First-principles data

Mg-Ti-Cu-Pt compound MgTiCuPt in I-4m2, on the lattice of MgTiIrPt; HISS; calculated E_g 0.00 eV
VS in Cm; PBEsol; DOS within ~0.2 eV of E_F 0.494 states/eV per atom; ⟨v_F⟩ 1.528 10⁵ m/s
tin indium nitride Sn2InN in R3m; PBEsol (remark: without LO-TO splitting); highest optical phonon frequency at Γ 291 cm⁻¹
Lu-Y compound LuY4 in I4/m, on the lattice of LaY4; r²SCAN+SOC; DOS within ~0.2 eV of E_F 1.806 states/eV per atom
lutetium indium telluride LuInTe2 in R3m; N12; volume 31.9 Å³ per atom
CuGaC4N4 in P-43m, +1.5% uniaxial strain along [111]; LDA; calculated E_g 3.21 eV
ordered HgSe0.75S0.25 in Amm2, -3% uniaxial strain along [010]; Stillinger-Weber (force field); ΔE vs. the undeformed cell 4.276 meV/atom; stress along the uniaxial loading direction (positive for tension) -1.577 GPa
SnS2 in Fd-3m; PET-OMat-S (machine-learned potential); lattice thermal conductivity (κ_xx + κ_yy + κ_zz)/3 at room temperature 5.120 W/m·K; directionally averaged lattice thermal conductivity at room temperature without isotope scattering 5.208 W/m·K [lab value: SnS2 (P-3m1): thermal conductivity 3.45 W/(m K) (nanostructure, 16 nm, in the basal plane, 295 K, microfabricated thermoelectric measurement platform)]